DFT results

When Se substituting for P (3-fold site) in Al5BN4P2 (P3m1) (1 in 8) is calculated with r2SCAN (remark: doubtful: it includes the strain energy of another functional's geometry), the substitution energy is 1.46 eV.

We ran PBEsol on the tetragonal zirconium(IV) oxide (1 0 0) surface (P4₂/nmc) (5.4 Å film) and found that its theoretical minimum direct band gap is 2.557 eV. When ZrO2 (tetragonal, P42/nmc) is measured, the smallest direct gap is 5.87 eV (film, nanostructure, 5 nm layers in Al2O3 nanolaminate, Al2O3 absorption subtracted, optical transmission and reflection).

When the orthorhombic W₂GeSi₃ (0 1 0) surface (Amm2) (9.2 Å film) is calculated with PBEsol, the E_vac − E_F is 4.48 eV.

We ran LDA on rhombohedral Zn₂Li₂PAs (R3m) and found that its hole effective mass m_h* harmonically averaged over directions is 0.146 m_e.

We ran PBE on neutral Li on the Pd site (Li_Pd) in cubic AlPdLi₂ (F4̄3m) (32-atom cell, from the pure elements) and found that its formation enthalpy is 1.78 eV.

We ran PBEsol on monoclinic Ga₃AlO₆ (Cm) and found that its a-axis lattice constant is 12.15 Å, its lattice parameter b is 3.006 Å and its unit-cell parameter c is 5.775 Å.

We ran r²SCAN+rVV10 on a neutral Te vacancy (V_Te) (site 2 of 4) in monoclinic SnGe₄SeTe₄ (Cm) (30-atom cell, from the pure elements) (remark: doubtful: it includes the strain energy of another functional's geometry) and found that its formation enthalpy is 3.02 eV.

We ran PBEsol on a neutral Ge vacancy (V_Ge) (site 2 of 2) in hexagonal SiGe (P6₃mc) (32-atom cell) and found that its mean radial displacement of the defect's first coordination shell (positive outward) is -0.284 Å and its largest host-atom relaxation distance is 0.371 Å.

We ran PET-OMat-S (machine-learned potential) on the 4H-copper (0001) surface (10.5 Å film) and found that its γ_surf is 1.41 J m⁻². Experimentally, Cu (fcc, Fm-3m) has a mean surface energy of 1.75 J/m².

We ran SevenNet-0 (machine-learned potential) on a neutral Lu vacancy (V_Lu) in trigonal Lu₂YF₉ (P3̄m1) (36-atom cell, from the pure elements) and found that its formation enthalpy is 17.30 eV.

We ran PET-MAD-S 1.6+D3(BJ) (machine-learned potential) on AgBF4 (Cmcm) and found that its frequency of the highest optical mode at Γ in the computed cell is 1052 cm⁻¹.

We ran PBE on the tetragonal MoWN (1 1 0) surface (I4₁md) (6.0 Å film) (remark: doubtful: it includes the strain energy of another functional's geometry) and found that its γ_surf is 2.72 J m⁻².

We ran PBE on a neutral O vacancy (V_O) (site 1 of 4) in tetragonal BST 50/50 (P4mm) (30-atom cell) (remark: doubtful: the moment doesn't fit the electron count, so bands are partly filled on this k-mesh) and found that its theoretical maximum gap around the Fermi energy is 1.852 eV and its theoretical energy gap between occupied and unoccupied states is 0.000 eV. Experimentally, BaSrTi2O6 (alloy, Pm-3m) has a band gap of 3.46 eV (film, optical absorption edge).

We ran vdW-DF2 on the orthorhombic nickel monosilicide (0 1 0) surface (Pmmn) (8.2 Å film) and found that its E_vac − E_F is 4.83 eV. When NiSi (Pnma) is measured, the work function is 4.84 eV.

We ran PBEsol on the (110) surface of L10 NiPt (P4/mmm) (7.6 Å film) and found that its γ_surf is 2.42 J m⁻².

We ran revPBE on the trigonal ZnMgO₂ (112̄0) surface (P3m1) (6.5 Å film) and found that its E_vac − E_VBM is 5.68 eV.

When the trigonal AlIn₂As₃ (112̄0) surface (P3m1) (4.2 Å film) is calculated with PBEsol, the average distance from each atom to its closest neighbor is 2.501 Å, the film thickness (nucleus to nucleus) is 2.816 Å and the minimum interatomic distance is 2.405 Å.

When a neutral Se vacancy in Pb2SSe (Pmmm) (under +0.75% of biaxial strain in the (100) plane ({110} on the underlying cubic axes), 32-atom cell) is calculated with PBEsol, the mean radial displacement of the defect's first coordination shell (positive outward) is -0.098 Å and the largest host-atom relaxation distance is 0.109 Å.

We ran PBEsol+D3 on the monoclinic gallium sesquitelluride (0 1 0) surface (Cc) (19.3 Å film) (remark: doubtful: it includes the strain energy of another functional's geometry) and found that its γ_surf is 0.45 J m⁻².

We ran PBEsol on substitutional Nb on the Mo site (Nb_Mo) (site 3 of 4) in trigonal RuMo₇N₈ (P3̄m1) (14.3% Nb) and found that its DOS within ~0.4 eV of E_F is 0.470 states/eV per atom.

We ran r2SCAN on a neutral C vacancy (V_C) in strontium acetylide-I (48-atom cell) (remark: doubtful) and found that its total spin moment per cell is 2.054 μ_B and its largest atomic spin magnetic moment is 1.646 μ_B.

We ran PET-MAD-S 1.6 (machine-learned potential) on trigonal Cd₈Se₃STe₄ (P3m1) and found that its Hill shear modulus is 12.71 GPa, its VRH-averaged elastic modulus E is 34.69 GPa, its C11 is 60.43 GPa, its C12 is 34.99 GPa, its C13 is 30.39 GPa and its C33 is 71.80 GPa.

When substitutional Ge on the Sc site (Ge_Sc) in rhombohedral Al₂ScYO₆ (R3) (1 in 4) is calculated with LDA, the total spin moment per cell is 1 μ_B and the largest atomic spin magnetic moment is 0.145 μ_B.

When the α-cobalt metal (101̄0) surface (8.6 Å film) is calculated with SevenNet-l3i5 (machine-learned potential), the γ_surf is 2.05 J m⁻². Measurements on Co (β (HCP), P63/mmc) find a mean surface energy of 2.1 J/m².